Computed values

In the lab, SSeZr (P-3m1) shows a band gap of 1.46 eV (single crystal, n-type, approximate).
Task: estimate the HSE06+D3 result for SSeZr (space group P3m1).
Answer: computed least direct gap 1.92 eV, computed band gap with spin-orbit coupling 0.95 eV, density 4.96 g/cm³ and energy above competing phases 1 meV/atom

Experimentally, Bi3O7Ta (phase not stated) has a density of 9.327 g/cm³ (from XRD lattice parameters).
Task: estimate the HSE06 hybrid DFT result for Bi3O7Ta (space group C2221).
Answer: computed least direct gap 3.54 eV, computed band gap with spin-orbit coupling 3.03 eV, density 9.36 g/cm³ and energy above competing phases 25 meV/atom

Q: What does HSE06 hybrid DFT give for ILaNa2O6 (space group R-3)?
A: The computed least direct gap is 4.94 eV, the density is 4.91 g/cm³ and the energy above competing phases is 49 meV/atom.

In the lab, GaInS3 (P61) shows a band gap of 2.73 eV (imaging spectroscopic ellipsometry).
Task: estimate the HSE06 hybrid DFT result for GaInS3 (space group P61).
Answer: computed least direct gap 3.21 eV, computed band gap with spin-orbit coupling 3.17 eV, density 3.84 g/cm³ and energy above competing phases -17 meV/atom

Task: estimate the HSE06 hybrid DFT result for AgGaSe3Zn (space group I-42d).
Answer: computed least direct gap 1.50 eV, computed band gap with spin-orbit coupling 1.42 eV, density 5.44 g/cm³ and energy above competing phases 15 meV/atom

Q: What does HSE06 hybrid DFT give for Zn3(AsO4)2·4H2O (space group P-1)?
A: The computed least direct gap is 5.24 eV, the computed band gap with spin-orbit coupling is 5.17 eV, the density is 3.62 g/cm³ and the energy above competing phases is 7 meV/atom.

Task: estimate the HSE06 hybrid DFT result for CuCd2InS4 (space group Cm).
Answer: computed least direct gap 1.11 eV, computed band gap with spin-orbit coupling 1.09 eV, density 4.68 g/cm³ and energy above competing phases 33 meV/atom

Q: What does HSE06 hybrid DFT give for Ba4PtO6 (space group R-3c)?
A: The computed least direct gap is 3.54 eV.

Task: estimate the HSE06 hybrid DFT result for K2Mo2O7 (space group P-1).
Answer: computed least direct gap 5.06 eV, density 3.49 g/cm³ and energy above competing phases -8 meV/atom

Q: What does HSE06 hybrid DFT give for MgCd5P2Cl6 (space group P-3m1)?
A: The computed least direct gap is 3.37 eV.

Q: What does HSE06+D3 give for MgGa2Te4 (space group P-3m1)?
A: The computed least direct gap is 0.80 eV, the computed band gap with spin-orbit coupling is 0.51 eV, the density is 5.49 g/cm³ and the energy above competing phases is 22 meV/atom.

Task: estimate the r2SCAN meta-GGA result for F4V (space group P21/c).
Answer: computed least direct gap 1.57 eV

Q: What does HSE06 hybrid DFT give for Na4O4Si (space group P-1)?
A: The computed least direct gap is 5.13 eV.

Q: What does HSE06+D3 give for I4MgPb (space group P2/m)?
A: The computed least direct gap is 3.66 eV, the computed band gap with spin-orbit coupling is 2.56 eV, the density is 5.63 g/cm³ and the energy above competing phases is 20 meV/atom.

In the lab, MgMoO4 (C2/m) shows an optical gap of 4.97 eV (the energy at which the edge's Urbach tails converge, from 100 to 500 K, by optical absorption, on a single crystal).
Q: What does HSE06 hybrid DFT give for beta-MgMoO4 (space group C2/m)?
A: The computed least direct gap is 5.23 eV and the computed band gap with spin-orbit coupling is 5.20 eV.

Q: What does HSE06 hybrid DFT give for O6ScY3 (space group R-3)?
A: The computed least direct gap is 6.26 eV.